{"compound": "PbCl2", "space_group": "Fm-3m", "method": "DFT-PBEsol", "mean atomic volume [Å3/atom]": 27.6, "expt.": "PbCl2 (Pnma): volume = 25.91 Å³/atom (diffraction)"}
{"compound": "GdFe2", "space_group": "F-43m", "method": "hybrid DFT (HSE06)", "remark": "doubtful", "mean atomic volume [Å3/atom]": 17.7}
{"compound": "Ni₂Cu₂Al", "space_group": "I4/mmm, no. 139", "method": "DFT-PBEsol", "mean atomic volume [Å3/atom]": 11.2}
{"compound": "B₃PAsSb", "space_group": "P3m1, no. 156", "system": "-2.25% biaxial strain in the (0001) plane", "method": "PET-MAD-S 1.6 (machine-learned potential)", "mean atomic volume [Å3/atom]": 13.9}
{"compound": "SrAg2In", "space_group": "F-43m", "method": "DFT (r2SCAN)", "mean atomic volume [Å3/atom]": 24.1}
{"compound": "SnTaF₆", "space_group": "Fm-3m, no. 225", "method": "r²SCAN+rVV10", "mean atomic volume [Å3/atom]": 21.1}
{"compound": "CoNi₂MgC", "space_group": "P4/mmm, no. 123", "method": "SevenNet-0 (machine-learned potential)", "mean atomic volume [Å3/atom]": 11.0}
{"compound": "V₃W", "space_group": "P4/mmm, no. 123", "method": "DFT (r2SCAN)", "mean atomic volume [Å3/atom]": 13.9}
{"compound": "HfNbZn₆", "space_group": "P4/mmm, no. 123", "method": "DFT-PBEsol", "mean atomic volume [Å3/atom]": 15.1}
{"compound": "W₂IrRh", "space_group": "Cmmm, no. 65", "method": "DFT-PBEsol", "mean atomic volume [Å3/atom]": 14.6}
{"compound": "ZrAu₂In", "space_group": "Pmmm, no. 47", "method": "vdW-DF3-opt1", "mean atomic volume [Å3/atom]": 19.5, "expt.": "ZrAu2In (Fm-3m): volume = 19.05 Å³/atom (diffraction)"}
{"compound": "CuHg₂TlTe₄", "space_group": "Cm, no. 8", "method": "mBEEF", "mean atomic volume [Å3/atom]": 32.8}